Simulation summary

When BaSrCu4O4 (space group I-4m2) is calculated with r²SCAN, the volume is 15.6 Å3/atom.
When NaGaSe2 (space group I-42d) (no spin) is calculated with PBE, the volume is 27.6 Å3/atom.
We ran r²SCAN on Zn2Ca2GeN4 (space group R-3m) and found that its volume is 11.9 Å3/atom.
We ran PBE on SiAs2O4F2 (space group P-1) and found that its volume is 18.4 Å3/atom.
When spinel mercury chromite is calculated with r²SCAN+U+rVV10, the volume is 11.6 Å3/atom. In the lab, HgCr2O4 (Fd-3m) shows a volume of 11.53 Å³/atom (293 K, diffraction).
When V2NaCl6 (space group R3) is calculated with r²SCAN+U, the volume is 22.5 Å3/atom.
When LiH4BO4 (lithium metaborate dihydrate) (space group C2) is calculated with r²SCAN+rVV10, the volume is 7.5 Å3/atom. As measured, LiH4BO4 (Pbca) has a volume of 7.76 Å³/atom (120 K, diffraction).
When Pt2KS3 (space group R-3m) is calculated with HSEsol, the volume is 22.7 Å3/atom. In the lab, it shows a volume of 22.63 Å³/atom (diffraction).
We ran r²SCAN+rVV10 on Ti3Se3SBr4 (space group Pm) and found that its volume is 24.6 Å3/atom.
We ran r²SCAN on RbPd4As2 (space group R-3m) and found that its volume is 20.9 Å3/atom.
When NaEuAu2 (space group Cmcm) is calculated with PBE, the volume is 25.3 Å3/atom.
When BiInAu2Y2 (space group I-42d) is calculated with PBE, the volume is 26.5 Å3/atom.
We ran PBE on AuCsSe (space group Cmcm) and found that its volume is 39.4 Å3/atom. Experiment gives it a volume of 35.34 Å³/atom (diffraction).
When MoN (molybdenum mononitride) (space group P63mc) (NM calculation) is calculated with r²SCAN, the volume is 10.8 Å3/atom.
We ran HSEsol on BeB2S4 (space group I-4) and found that its volume is 13.7 Å3/atom.
When Zr5CSb3 (space group P63/mcm) is calculated with r²SCAN, the volume is 20.0 Å3/atom.
We ran r²SCAN+rVV10 on MnTl2SnPo4 (space group I-42m) and found that its volume is 33.8 Å3/atom.
We ran HSE06 on okayamalite (Ca2SiB2O7) and found that its volume is 10.1 Å3/atom. When it is measured, the volume is 10.19 Å³/atom (diffraction).
When Ba2HgSn (space group Fm-3m) is calculated with PBE, the volume is 38.1 Å3/atom.
We ran r²SCAN+D4 on S2O3F4 (space group P-1) and found that its volume is 13.9 Å3/atom.
When zirconium tin carbide MAX phase is calculated with r²SCAN, the volume is 18.1 Å3/atom.
We ran r²SCANh on CuAcOS (space group P4/nmm) and found that its volume is 18.2 Å3/atom.
We ran r²SCAN+rVV10 on Ag3SbS4 (space group I-42m) and found that its volume is 23.8 Å3/atom.
When CuKS (space group P4/nmm) is calculated with r²SCAN+rVV10, the volume is 19.8 Å3/atom.